DFT results

With r2SCAN, we obtain for Sc4CoRu3 (I4/mmm) a ΔE_f of -0.50 eV/atom.

Calculations on K2CdTe (Fm-3m) with r2SCAN+rVV10 yield an atomic volume of 35.2 Å³/atom.

With r2SCAN, we obtain for YBiO3 (P4/nmm) a B_0 of 52 GPa.

With r2SCAN+rVV10, we obtain for the (02-21) surface of SnCl2 (P-3m1) a surface energy γ of 0.12 J m⁻².

With an NMR calculation (GIPAW in r2SCAN-L), we obtain for CsGaO2 (I-42d) (element: Ga) a largest ⁷¹Ga shielding tensor span of 15 ppm.

Calculations on the (110) face of WMo2O6 (P42/mnm) with HSE06, as a correction to r2SCAN+U+rVV10 (remark: about 0.5 eV less on a face of like energy; the crystal distorts in a learned potential) yield an ionisation potential at the HSE06 level of 5.95 eV and an EA (HSE06, most stable surface) of 4.70 eV.

With r2SCAN, we obtain for Sc2W5B7 (Cmcm) a shear modulus of 219 GPa and an elastic modulus of 525 GPa.

Calculations on LiAgHgGeS4 (Pc) with r2SCAN yield a magnetization M of 0.00 μB per atom.

With r2SCAN+rVV10, we obtain for the (0001) face of CaIn2Te2Se2 (R-3m) an E_vac − E_VBM of 5.43 eV.

Calculations on Cs18O4Te3 (P21/m) with r2SCAN+rVV10 (remark: the magnetic order is undecided) yield a magnetization M of 0.08 μB per atom.

Calculations on YAlN2 (Pnma) with r2SCAN yield a magnetization M of 0.00 μB per atom.

Calculations on La2Al2B9 (I4/mmm) with r2SCAN yield an atomic volume of 12.2 Å³/atom.

With r2SCAN, we obtain for Zr2Fe2GeSi (Pmma) a B_0 of 144 GPa.

With r2SCAN+rVV10, we obtain for CsRbC2O4 (P21/c) a hole polaron level above the VBM of 2.95 eV and an E_ST(h⁺) of 1.24 eV.

Calculations on Bi2CdS4 (C2/m) with r2SCAN+rVV10 yield an atomic volume of 24.4 Å³/atom.

Calculations on the (010) face of BiNb2S4 (Imm2) with r2SCAN+rVV10 yield a surface energy γ of 0.50 J m⁻².

With r2SCAN+rVV10, we obtain for HgZnSeS (R3m) an atomic volume of 23.9 Å³/atom.

With r2SCAN, we obtain for RuPd2Al2Pb (P4/mmm) a magnetization M of 0.00 μB per atom.

Calculations on the (10-19) face of GaSiTe (P63mc) with r2SCAN+D4 (remark: perhaps lowered by a distortion) yield a surface energy γ of 0.73 J m⁻².

With r2SCAN+rVV10, we obtain for the (10-11) surface of WTeSe (P31c) (remark: may be polar) a surface energy γ of 0.85 J m⁻².

Calculations on the (001) surface of La3Ti20N30 (P2/m) with r2SCAN yield a surface energy γ of 1.17 J m⁻².

With r2SCAN+rVV10, we obtain for K4Ta5W10N20 (Amm2) a magnetization M of 0.00 μB per atom.

Calculations on Y2HfS5 (C2/c) with r2SCAN yield a ΔE_f of -2.12 eV/atom.

Calculations on Ba8Sr8Ca7GdMo8O47N (P1) with r2SCAN yield an atomic volume of 14.4 Å³/atom.

Calculations on hydrogen in an interstitial position in IrGe (Pnma) with r2SCAN yield a H binding energy (one added atom) of -0.46 eV, a lattice volume expansion due to a single hydrogen interstitial of 2.8 Å³ and a change in total cell magnetisation on addition of one hydrogen atom of 0.00 μB.

Calculations on HfCoP (Pnma) with r2SCAN yield a theoretical density of 11.10 g/cm^3, a signed distance to the hull of all other phases (positive above) of -91 meV/atom, a cohesive energy of the solid of 5.92 eV/atom and a N(E_F) of 0.10 per eV per atom.

Calculations on kesterite Cu2ZnGeS4 (I-4) with HSE06 yield a calculated smallest direct gap of 1.91 eV and a calculated E_g (with SOC) of 1.91 eV. Experimentally, it has a band gap of 2.07 eV (300 K, optical transmission) and a band gap of 2.25 eV (single crystal, spectroscopic ellipsometry at room temperature).

Calculations on nitrogen at the oxygen position in β-SnB4O7 with the study of a defect (r2SCAN, against HSE06's band edges, with one trapped carrier's self-interaction removed) yield a defect formation energy at mid-gap under the most favorable growth conditions of 0.53 eV.

With r2SCAN+rVV10, we obtain for a neutral Sr vacancy in SrIr2As2 (P3221) a total magnetic moment change ΔM upon vacancy formation of 0.00 μB.

Calculations on β-SiC with r2SCAN, with faces that a learned potential relaxed and DFT didn't yield a nanoparticle formation energy ΔE_f at a size of 5 nm, using slab models relaxed only with a machine-learned interatomic potential of -0.006 eV/atom.

Calculations on Ag3(SO4)4 (I-42d) with r2SCAN yield a ΔE_f of -0.94 eV/atom.

With RPBE, we obtain for the (101) face of TbNiGe (Pnma) a *CO adsorption energy ΔE from RPBE of -1.67 eV.